## BiCsSSe in R3m, ε_biax = -0.8% in the (0001) plane
r²SCAN results
remark: doubtful
hole conductivity effective mass (directional harmonic mean): 0.718 m_0

## NiV₂HfSi₂ in R3̄m
TM results
computed band gap E_g: 0.0 eV

## Pt₂Si₃ in P6₃/mmc, 8 GPa
AM05 results
average volume per atom: 15 Å3/atom

## NbCrBa₂O₆ in Fm3̄m, -0.8% [111] uniaxial strain
PBEsol results
remark: not the ground state
average volume per atom: 13 Å3/atom

## ZnLi₂SiSe₂Te₂ in C2
rMGGAC results
computed minimum direct energy gap: 2.371 eV

## AuCaAs in I4₁md
mBEEF results
average volume per atom: 23 Å3/atom

## C₆H₆BrNO in P2₁
HSE06+D3(BJ) results
enthalpy of formation: -0.2 eV atom⁻¹

## zircon VGdO₄, ε_biax = -1.5% in the (100) plane
PET-OMat-S (machine-learned potential) results
average volume per atom: 14 Å3/atom
expt.: unstrained VGdO4 (I41/amd): volume 13.63 Å³/atom (diffraction)

## SnO in Pmn2₁, ε_biax = -1% in the (100) plane
LDA results
computed band gap E_g: 1.3 eV
expt.: unstrained SnO (P4/nmm): band gap 0.7 eV

## Pb₃SnAl₂Fe₆ in Imm2, 9 GPa
HSE06 results
computed band gap E_g: 0.0 eV

## Ag
MACE-MPA-0 (machine-learned potential) results
average volume per atom: 18 Å3/atom
expt.: volume 16.87 Å³/atom (diffraction)

## beta-GaSe in P63/mmc
LDA (VWN) results
computed band gap E_g: 0.8 eV
expt.: band gap 2.04 eV (hexagonal)